First-principles data

cubic antiperovskite Ca3GeO (Pm-3m), at 2 GPa by r2SCAN meta-GGA => volume per atom 20.2 A^3/atom [expt.: Ca3GeO (Pm-3m) at ambient pressure: volume 21.14 Å³/atom (diffraction)]